Q: What does DFT (PBE) give for the (100) surface of GdPd2P2 in I4/mmm (4.1 Å film)?
A: The net moment is 1.38 μB per atom.

Task: estimate the DFT (PBEsol) result for the (0001) surface of MoFe3 in P63/mmc (8.1 Å film).
Answer: net moment 0.45 μB per atom

Q: What does SCAN give for ordered Ba0.5Sr0.5Cu2B2O6 in I422, no. 97 (remark: not the ground state)?
A: The net moment is 0.18 μB per atom.

Task: estimate the WC result for a slab model of the (001) surface of intermetallic CoPtNi (~13 Å thick ({0001} of the parent hexagonal lattice), outermost Pt replaced by Au).
Answer: net moment 0.89 μB per atom

Q: What does DFT-LDA give for the (10-10) surface of CrGeTe2 in P-3m1, no. 164 (t_film = 14.4 Å)?
A: The net moment is 1.00 μB per atom.

Q: What does DFT (PBE) give for CrMnAlSb in P21?
A: The net moment is 0.77 μB per atom.

Task: estimate the HSE06 hybrid DFT result for HfZr2VN4 (hafnium zirconium vanadium nitride) in Cmmm, no. 65.
Answer: net moment 0.23 μB per atom

Task: estimate the DFT (PBEsol) result for the (001) surface of chromous fluoride in P21/c, no. 14 (t_film = 11.8 Å).
Answer: net moment 1.33 μB per atom

Q: What does DFT (PBE) give for the (10-10) surface of TiFeS2 (titanium iron sulfide) in P-3m1, no. 164 (t_film = 11.6 Å)?
A: The net moment is 0.57 μB per atom.

Q: What does DFT (PBEsol) give for a slab model of the (110) surface of intermetallic NiPt (roughly 12 Å in thickness, a {100} face of the cubic parent, outermost platinum substituted with iron)?
A: The net moment is 1.00 μB per atom.

Task: estimate the DFT (PBEsol) result for intermetallic Fe2Co3PtNi2 in Fmm2, no. 42.
Answer: net moment 1.44 μB per atom

Q: What does DFT-LDA give for the (110) surface of MnNiAl2 in P4/mmm (9.9 Å film)?
A: The net moment is 0.59 μB per atom.

Q: What does DFT (PBE) give for Ta5NbFe7 in R3m?
A: The net moment is 0.67 μB per atom.

Q: What does DFT-LDA give for an ultrathin sheet of CdCl2-type cobaltous chloride (layer count 1)?
A: The net moment is 1.00 μB per atom.

Q: What does DFT (PBE) give for the (001) surface of β-iron monoboride in Pnma, no. 62 (t_film = 8.0 Å)?
A: The net moment is 0.90 μB per atom.

Q: What does DFT (PBEsol) give for B2 MnPd in Pm-3m (remark: not the ground state)?
A: The net moment is 2.19 μB per atom.

Q: What does DFT (PBE) give for the (110) surface of half-Heusler TaCoSb (t_film = 4.2 Å)?
A: The net moment is 0.30 μB per atom.

Task: estimate the DFT (PBE) result for the (110) surface of Fe2CoPd in P4/mmm (7.8 Å film).
Answer: net moment 1.97 μB per atom

Task: estimate the DFT (PBE) result for bcc Fe in Im-3m.
Answer: net moment 2.18 μB per atom
Measurements on Fe (Im-3m) find a saturation moment per atom of 2.2 μB (bulk).

Task: estimate the DFT-LDA result for NaCrSSe in R3m.
Answer: net moment 0.75 μB per atom

Task: estimate the DFT (PBEsol) result for the (110) surface of FeCoB (iron cobalt boride) in Fmmm, no. 69 (t_film = 3.5 Å).
Answer: net moment 1.14 μB per atom

Q: What does DFT (PBE) give for LaCo2As2 (lanthanum cobalt arsenide) in I4/mmm, no. 139?
A: The net moment is 0.33 μB per atom.
As measured, it has a net moment of 0.176 μB/atom (with 1.98 Co atoms per formula unit, at 10 K, from the magnetisation in a field, on a polycrystal).

Task: estimate the SCAN result for intermetallic Fe3W in Fm-3m, no. 225.
Answer: net moment 1.51 μB per atom

Task: estimate the DFT (PBEsol) result for LiFe6Ge4 (lithium iron germanide) in R-3m, no. 166.
Answer: net moment 0.85 μB per atom

Q: What does HSE06 hybrid DFT give for copper chromium disulfide in R3m, no. 160?
A: The net moment is 0.75 μB per atom.

Task: estimate the DFT-LDA result for an ultrathin sheet of SnMgTiTe4 (tin magnesium titanium telluride) in R3m, no. 160 (2L).
Answer: net moment 0.06 μB per atom

Q: What does DFT (PBE) give for Ru3HgB (ruthenium mercury boride) in Pm-3m, no. 221?
A: The net moment is 0.34 μB per atom.

Task: estimate the DFT (PBEsol) result for 2H-barium manganese trioxide in P63/mmc, no. 194.
Answer: net moment 0.60 μB per atom

Task: estimate the DFT (PBEsol) result for NbTa2TiO8 (niobium tantalum titanium oxide) in P-1, no. 2.
Answer: net moment 0.02 μB per atom

Task: estimate the RPBE result for Hf3Co3Ge2Si in P-6 (remark: doubtful).
Answer: net moment 0.08 μB per atom

Task: estimate the DFT-LDA result for an ultrathin sheet of BiI3-type iron trichloride (3L) (remark: not the ground state).
Answer: net moment 1.21 μB per atom

Q: What does DFT (PBE) give for the (001) surface of intermetallic Co2Cu in P2/m, no. 10 (t_film = 6.1 Å)?
A: The net moment is 1.15 μB per atom.